Task: estimate the r2SCAN meta-GGA result for a (001)-oriented surface of orthorhombic Ta3Ge4Si2 in C222, #21 (t_film = 20.0 Å).
Answer: electronic density of states near the Fermi level (within about 0.2 eV) 0.524 states/eV per atom

Task: estimate the DFT (PBEsol) result for antifluorite dimagnesium stannide (remark: doubtful).
Answer: electronic density of states near the Fermi level (within about 0.2 eV) 0.080 states/eV per atom

Q: What does revPBE+D3(BJ) give for a (11-20)-oriented surface of anti-CdI2-type disilver fluoride (t_film = 7.4 Å)?
A: The electronic density of states near the Fermi level (within about 0.2 eV) is 0.131 states/eV per atom.

Task: estimate the DFT (PBE) result for tetragonal FeMnV2 in P4/mmm, #123.
Answer: electronic density of states near the Fermi level (within about 0.2 eV) 0.896 states/eV per atom, mean Fermi velocity ⟨vF⟩ 2.610 10⁵ m/s, spin polarisation in the vicinity of the Fermi level 47.54 % and maximum site-projected spin moment 0.753 μ_B

Task: estimate the r2SCAN meta-GGA result for a (0001)-oriented surface of CrSi2-type tantalum digermanide (t_film = 17.9 Å).
Answer: electronic density of states near the Fermi level (within about 0.2 eV) 0.511 states/eV per atom

Task: estimate the r2SCAN meta-GGA result for a (010)-oriented surface of monoclinic ordered ZrSi0.5Ge0.5 in P2_1/m, #11 (t_film = 7.7 Å).
Answer: electronic density of states near the Fermi level (within about 0.2 eV) 0.454 states/eV per atom

Task: estimate the AM05 result for a (10-10)-oriented surface of rhombohedral TiTaB2 in R-3m, #166 (t_film = 5.6 Å).
Answer: electronic density of states near the Fermi level (within about 0.2 eV) 0.519 states/eV per atom

Q: What does DFT (PBE) give for a (111) film of ScIr3 (about 9 Å thick, with La for the outermost Sc) (remark: doubtful)?
A: The electronic density of states near the Fermi level (within about 0.2 eV) is 0.802 states/eV per atom.

Task: estimate the DFT (PBEsol) result for tetragonal Mn2Sb (dimanganese antimonide) in P4/nmm, #129 (remark: not the ground state).
Answer: electronic density of states near the Fermi level (within about 0.2 eV) 0.908 states/eV per atom, spin polarisation in the vicinity of the Fermi level -11.02 % and maximum site-projected spin moment 2.906 μ_B
As measured, Mn2Sb (P4/nmm) has an ordered moment of 3.87 μB (single crystal, for Mn, single-crystal neutron diffraction extrapolated to 0 K).

Task: estimate the r2SCAN meta-GGA result for a (101)-oriented surface of tetragonal Al4CuPt in P4/mmm, #123 (t_film = 6.7 Å).
Answer: electronic density of states near the Fermi level (within about 0.2 eV) 0.315 states/eV per atom

Q: What does DFT-LDA give for a (110)-oriented surface of orthorhombic Sn4Cu in Ccce, #68 (t_film = 8.3 Å) (remark: doubtful)?
A: The electronic density of states near the Fermi level (within about 0.2 eV) is 0.404 states/eV per atom.

Task: estimate the DFT (PBEsol) result for a (11-20)-oriented surface of hexagonal CoRh in P-6m2, #187 (t_film = 6.5 Å).
Answer: electronic density of states near the Fermi level (within about 0.2 eV) 1.471 states/eV per atom, spin polarisation in the vicinity of the Fermi level -33.04 % and maximum site-projected spin moment 1.987 μ_B